First-principles data

According to r2SCAN+SOC, HgInTeI (P3m1) has an electronic band gap at the r2SCAN+SOC level of 1.03 eV.
At the r2SCAN+SOC level, LiSr2NTe (P4/mmm) shows an electronic band gap at the r2SCAN+SOC level of 0.39 eV.
At the r2SCAN+SOC level, C10H10N2O8 (P-1) shows an electronic band gap at the r2SCAN+SOC level of 2.67 eV.
When BaTaO2N (alloy, Pm-3m) is measured, the band gap is 2.0 eV. According to r2SCAN+SOC, BTON (P4/mmm) has an electronic band gap at the r2SCAN+SOC level of 0.63 eV.
At the r2SCAN+SOC level, Li8ZrO6 (R-3) shows an electronic band gap at the r2SCAN+SOC level of 5.55 eV.
At the r2SCAN+SOC level, YAlTe2 (Pm) shows an electronic band gap at the r2SCAN+SOC level of 0.00 eV.
At the r2SCAN+SOC level, Ba2Y2Zn8O13 (Cm) shows an electronic band gap at the r2SCAN+SOC level of 2.08 eV.
At the r2SCAN+SOC level, RbGaSbH (P3m1) shows an electronic band gap at the r2SCAN+SOC level of 0.92 eV.
At the r2SCAN+SOC level, C15H13NO4 (P-1) shows an electronic band gap at the r2SCAN+SOC level of 2.81 eV.
According to r2SCAN+SOC, LiLuIn2F6 (Fm-3m) has an electronic band gap at the r2SCAN+SOC level of 3.39 eV.
At the r2SCAN+SOC level, NaZnAsO4·2H2O (P-1) shows an electronic band gap at the r2SCAN+SOC level of 3.96 eV.
At the r2SCAN+SOC level, K2AuTaS4 (Fddd) shows an electronic band gap at the r2SCAN+SOC level of 2.44 eV.
At the r2SCAN+SOC level, NaInP2S6 (Fdd2) shows an electronic band gap at the r2SCAN+SOC level of 2.66 eV.
According to r2SCAN+SOC, AlSiTe3 (P-31m) has an electronic band gap at the r2SCAN+SOC level of 1.23 eV.
At the r2SCAN+SOC level, monoclinic Sr2ScSbO6 shows an electronic band gap at the r2SCAN+SOC level of 4.54 eV.
At the r2SCAN+SOC level, GaTeBr (Cmc2_1) shows an electronic band gap at the r2SCAN+SOC level of 2.22 eV.
According to r2SCAN+SOC, Na5CuO2Te (P4/mmm) has an electronic band gap at the r2SCAN+SOC level of 1.79 eV.
According to r2SCAN+SOC, C17H15N3OS (P-1) has an electronic band gap at the r2SCAN+SOC level of 2.10 eV.
At the r2SCAN+SOC level, BiSF (Pnma) shows an electronic band gap at the r2SCAN+SOC level of 1.76 eV.
According to r2SCAN+SOC, CsLi2(NH2)3 (Cmcm) has an electronic band gap at the r2SCAN+SOC level of 2.86 eV.
At the r2SCAN+SOC level, TlIn2GaBr4 (P2/m) shows an electronic band gap at the r2SCAN+SOC level of 1.34 eV.
At the r2SCAN+SOC level, RbPbTaS4 (P21/m) shows an electronic band gap at the r2SCAN+SOC level of 2.56 eV.
According to r2SCAN+SOC, Sr2MgMoN4 (Pmmn) has an electronic band gap at the r2SCAN+SOC level of 1.97 eV.
According to r2SCAN+SOC, trisodium niobate (P2/c) has an electronic band gap at the r2SCAN+SOC level of 4.44 eV.
According to r2SCAN+SOC, Cu2InGaS4 (I-4) has an electronic band gap at the r2SCAN+SOC level of 0.78 eV.
At the r2SCAN+SOC level, C18H10CrO5 (P-1) shows an electronic band gap at the r2SCAN+SOC level of 2.14 eV.
Experimentally, AgNbO3 (perovskite) has a band gap of 2.7 eV (approximate value). According to r2SCAN+SOC, cubic perovskite silver niobium oxide has an electronic band gap at the r2SCAN+SOC level of 1.79 eV.
According to r2SCAN+SOC, C10H6B2N4F4 (C2/m) has an electronic band gap at the r2SCAN+SOC level of 3.99 eV.
According to r2SCAN+SOC, CsRbMoS4 (P21/m) has an electronic band gap at the r2SCAN+SOC level of 1.99 eV.
According to r2SCAN+SOC, AsSe2 (C2) has an electronic band gap at the r2SCAN+SOC level of 1.27 eV.
According to r2SCAN+SOC, La3Te4Br (Pnma) has an electronic band gap at the r2SCAN+SOC level of 0.11 eV.
At the r2SCAN+SOC level, Ba2SrAl2P4 (C2/m) shows an electronic band gap at the r2SCAN+SOC level of 0.64 eV.